Simulation summary

V3ScO6 (No. 146) by MACE-MPA-0 (machine-learned potential) → bulk modulus 190 GPa
Co3NiGeSi3 (No. 146) by DFT (r2SCAN) → volume 11 Å³ per atom
ZrHf2Se4Te2 (No. 156), at 2 GPa by r2SCAN+rVV10 → lowest optical phonon at the zone centre (negative if imaginary) 23.30 cm⁻¹
CsRbTl2Hg2S4 (P2), +1% biaxial strain in the (001) plane, other dimensions held by DFT (r2SCAN) → lowest optical phonon at the zone centre (negative if imaginary) 10.93 cm⁻¹, mean electronic relative permittivity 4.490, long-wavelength refractive index (mean over directions) 2.119
Ga2InN2As (No. 156), +3.6% biaxial strain in the (10-10) plane, other dimensions held by DFT (PBEsol) → lowest optical phonon at the zone centre (negative if imaginary) 60.93 cm⁻¹
Be3HgZn2Te6 (P3m1) by DD-r2SCANH → theoretical band gap 1.8 eV
Ag2HgPbSTe3 (Cm) by PET-OMAD-S (machine-learned potential) → shear modulus (Hill average) 9.19 GPa, Young's modulus (Hill average) 25.45 GPa, Poisson's ratio (Hill average) 0.385, longitudinal speed of sound in a polycrystal 2.661 km/s, transverse speed of sound in a polycrystal 1.151 km/s, elastic Debye temperature 123.2 K
Al2InScO6 (No. 164), at 8 GPa by LDA (VWN) → theoretical band gap 3.2 eV
ordered Cd0.125Zn0.875S0.625Se0.375 (No. 156) by PET-OMat-S+D3(BJ) (machine-learned potential) → elastic constant C44 23.92 GPa, Poisson's ratio (Hill average) 0.317, longitudinal speed of sound in a polycrystal 4.731 km/s, transverse speed of sound in a polycrystal 2.448 km/s, elastic Debye temperature 294.4 K
RuNbTa (No. 107) by DFT (r2SCAN) → lattice constant a 3.190 Å, lattice constant c 9.735 Å, density 12.57 g/cm³, mean distance to the nearest neighbour 2.754 Å
ordered Mg0.5Zn0.5O (No. 186) by DFT (r2SCAN) → theoretical smallest direct gap 2.237 eV; vs observed: Mg0.5Zn0.5O (alloy, P63mc): band gap 4.5 eV (film)
BaSiTe3 (C2/m) by hybrid DFT (HSE06) → volume 37 Å³ per atom
ZrCaK2S4 (No. 10) by DFT (PBEsol) (remark: doubtful) → static dielectric constant 22
InGaAlAs3 (P3m1), +3% uniaxial strain along [0001] by DFT (PBEsol) → volume 25 Å³ per atom
ordered AgAlSTe0.5Se0.5 (No. 1) by PET-OMAD-S (machine-learned potential) → formation energy -0.6 eV per atom
Ga2BiPO8 (Cmmm) by SevenNet-0 (machine-learned potential) → bulk modulus 124 GPa
Mg2Hg4Se5S (Cm) by ωB97X → theoretical band gap 5.4 eV
GaInSSe2 (No. 160) by PET-OMat-S+D3(BJ) (machine-learned potential) → lowest optical phonon at the zone centre (negative if imaginary) 33.84 cm⁻¹
ordered Hg0.5Zn0.5S (No. 8) by r2SCAN+rVV10 → hole mass (harmonic mean over directions) 0.266 m_e
Sc2S3 (No. 167), +1.6% biaxial strain in the (11-20) plane by MACE-MPA-0 (machine-learned potential) → energy relative to the unstrained cell 4.103 meV/atom, mean in-plane stress, positive in tension 1.911 GPa
InNaRb2I4 (No. 10), +0.75% biaxial strain in the (100) plane by PET-OMAD-S+D3(BJ) (machine-learned potential) → energy relative to the unstrained cell 0.257 meV/atom, mean in-plane stress, positive in tension 0.133 GPa
solid hydrogen peroxide (HO) (P41212), +2.4% biaxial strain in the (110) plane, other dimensions held by rVV10 → theoretical smallest direct gap 4.330 eV
MnP-type NiSi, +2.25% uniaxial strain along [010] by MS2 → density of states within about 0.2 eV of the Fermi level 0.231 states/eV per atom, energy relative to the unstrained cell 2.512 meV/atom, uniaxial stress, positive in tension 3.372 GPa
cubic perovskite MgCsCl3, at 4 GPa by DFT (PBEsol) → static dielectric constant 7